Calculated properties

According to PET-OMAD-S (machine-learned potential), Al5WTi2 [No. 123] has a ΔEf of -0.26 eV atom⁻¹.

At the DFT (PBEsol) level, VZrB2 [No. 123] shows a ΔEf of -0.26 eV atom⁻¹.

According to SCAN, calcium tungstate [No. 88] (remark: doubtful: it includes the strain energy of another functional's geometry) has a ΔEf of -2.88 eV atom⁻¹. When CaWO4 (I41/a) is measured, the formation enthalpy is -392.5 kcal/mol (298 K).

According to DFT (PBEsol), inverse perovskite InTi3N has a ΔEf of -1.00 eV atom⁻¹.

At the WC level, AlKGe [No. 129] shows a ΔEf of -0.27 eV atom⁻¹.

According to PET-MAD-S 1.6 (machine-learned potential), Hf4CN2 [No. 139] has a ΔEf of -1.49 eV atom⁻¹.

At the PET-OMat-S (machine-learned potential) level, AlAg [No. 156] shows a ΔEf of -0.05 eV atom⁻¹.

According to DFT (PBEsol), Pt3Cd [Pm-3m] has a ΔEf of -0.16 eV atom⁻¹.

At the DFT (PBEsol) level, CuScS2 [No. 156] shows a ΔEf of -1.35 eV atom⁻¹.

At the optB88-vdW level, CuAgIrAl [No. 156] shows a ΔEf of -0.14 eV atom⁻¹.

According to PET-OMAD-S (machine-learned potential), rock-salt lanthanum monoselenide has a ΔEf of -1.88 eV atom⁻¹. In experiments on it, the formation enthalpy is -398.5 kJ/mol (298 K).

According to DFT (PBE), Hf2ZrC3 [P-3m1] has a ΔEf of -0.98 eV atom⁻¹.

According to DFT (r2SCAN), ditantalum silicide [No. 140] has a ΔEf of -0.60 eV atom⁻¹. As measured, Ta2Si (I4/mcm) has a formation enthalpy of -29.3 kcal/mol (298 K).

At the DFT (PBEsol) level, W3Nb [No. 221] shows a ΔEf of 0.50 eV atom⁻¹.

At the DFT (r2SCAN) level, MoWC [No. 109] shows a ΔEf of -0.05 eV atom⁻¹.

According to PW91, PtMo2W [No. 123] has a ΔEf of -0.07 eV atom⁻¹.

At the DFT (PBEsol) level, B2NP [No. 122] shows a ΔEf of -0.52 eV atom⁻¹.

At the WC level, KLaO2 [R-3m] shows a ΔEf of -2.81 eV atom⁻¹.

At the DFT (r2SCAN) level, Al2Ru [No. 139] shows a ΔEf of -0.76 eV atom⁻¹.

According to DFT (PBEsol), full-Heusler GaFe2V has a ΔEf of -0.38 eV atom⁻¹.

According to PET-OMAD-S (machine-learned potential), LaIrSi3 [I4mm] has a ΔEf of -0.89 eV atom⁻¹.

According to DFT (r2SCAN), CuIrW2 [No. 25] has a ΔEf of 0.02 eV atom⁻¹.

At the DFT-LDA level, MgPbSeTe [No. 160] shows a ΔEf of -0.71 eV atom⁻¹.

According to DFT-LDA, Hf2TiCN2 [P-3m1] has a ΔEf of -1.80 eV atom⁻¹.

According to BLYP+D3(BJ), Ba2PI [No. 166] has a ΔEf of -1.91 eV atom⁻¹.

At the DFT (r2SCAN) level, La3Sr [No. 221] (remark: doubtful: it includes the strain energy of another functional's geometry) shows a ΔEf of 0.17 eV atom⁻¹.

According to MACE-MPA-0 (machine-learned potential), MoZrN [No. 156] has a ΔEf of -0.70 eV atom⁻¹.

At the DFT (r2SCAN) level, SnInSc6C2 [No. 225] (remark: doubtful: it includes the strain energy of another functional's geometry) shows a ΔEf of -0.89 eV atom⁻¹.

At the DFT-LDA level, wurtzite zinc selenide [No. 186] shows a ΔEf of -0.67 eV atom⁻¹. In the lab, ZnSe (F-43m) shows a formation enthalpy of -170 kJ/mol (give or take 0.022, at room temperature, by oxide-melt solution calorimetry).

According to MS2, Heusler AlAu2Sc (remark: doubtful: it includes the strain energy of another functional's geometry) has a ΔEf of -0.76 eV atom⁻¹.

At the DFT (r2SCAN) level, HfPdSi [F-43m] shows a ΔEf of -0.80 eV atom⁻¹.

According to SevenNet-0 (machine-learned potential), WTaN2 [No. 44] has a ΔEf of -0.55 eV atom⁻¹.